## ordered Zr<sub>0.5</sub>Ti<sub>0.5</sub>N (space group R-3m, rhombohedral)
DFT (r2SCAN) results
density: 6.413 g/cc
mean nearest-neighbour distance: 2.189 Å
lattice constant a: 3.133 Å
lattice constant c: 15.27 Å
average nearest-neighbor distance at the 6-coordinate Ti site: 2.165 Å

## cubic Laves phase SrPt<sub>2</sub>
DFT (PBEsol) results
density: 13.60 g/cc
mean nearest-neighbour distance: 2.900 Å
lattice constant a: 7.757 Å
average nearest-neighbor distance at the 16-coordinate Sr site: 3.251 Å
experiment: density 13.65 g/cm³ (Cu2Mg type (C15)), a = 7.777 Å (powder)

## GeTi<sub>2</sub>VO<sub>8</sub> (space group Cmm2, orthorhombic)
DFT (PBE) results
density: 4.673 g/cc
mean nearest-neighbour distance: 1.931 Å
lattice constant a: 6.457 Å
b-axis lattice constant: 6.478 Å
lattice constant c: 5.901 Å
average nearest-neighbor distance at the 6-coordinate Ge site: 1.926 Å

## Sc<sub>2</sub>CO (space group R-3m, rhombohedral)
DFT (PBEsol) results
density: 4.195 g/cc
mean nearest-neighbour distance: 2.255 Å
lattice constant a: 3.207 Å
lattice constant c: 15.72 Å
average nearest-neighbor distance at the 6-coordinate Sc site: 2.269 Å